AlScIrPt [F4̄3m]; HSE06; computed electronic band gap: 0.0 eV
wurtzite GaP [P6₃mc], at 1.5 GPa; evGW0@PBEsol; computed electronic band gap: 2.2 eV [lab value: GaP (P63mc): band gap 2.19 eV (nanostructure, film, 10 K, photoluminescence excitation)]
SrMg₂InSn [I4mm], +5.4% shear strain between [110] and [001]; optB88-vdW; computed electronic band gap: 0.0 eV
Al₃NP₂ [Imm2], at 15 GPa; PBEsol+D3; computed electronic band gap: 0.0 eV
CsKPdGe₂ [P6̄m2], +1% biaxial strain in the (10-10) plane; HSE06; computed electronic band gap: 0.9 eV
Cu₅Sb [C2/m]; WC; computed electronic band gap: 0.0 eV
Cd₃Zn₃Se₅Te [P3m1]; B3LYP; computed electronic band gap: 1.6 eV
Li₂AgBiI₆ [R3]; HSE06; computed electronic band gap: 3.4 eV
Ti₃AlC₂N₂ [P3m1]; HISS+SOC; computed electronic band gap: 0.0 eV
Au₂Cu₃In [P6̄2m]; HISS; computed electronic band gap: 0.0 eV
KRbPdH2 [Cmcm]; PBEsol; computed electronic band gap: 1.0 eV
TiMo₃Si₂C₆ [P3m1], -1.5% uniaxial strain along [0001]; HSE06; computed electronic band gap: 0.0 eV
WNbS₄ [P6̄m2]; PBEsol+DMFT; computed electronic band gap: 0.0 eV
AlP [P4₂/mnm]; LDA (VWN); computed electronic band gap: 1.6 eV [lab value: AlP (zincblende, F-43m): band gap 2.45 eV (298 K, indirect)]
TiIn₃N₄ [Pm]; r2SCAN; computed electronic band gap: 0.0 eV
bromellite (BeO), +2.25% shear strain between [1-100] and [11-20]; LDA; computed electronic band gap: 7.6 eV [lab value: unstrained BeO (wurtzite, P63mc): band gap 10.5 eV (approximate value)]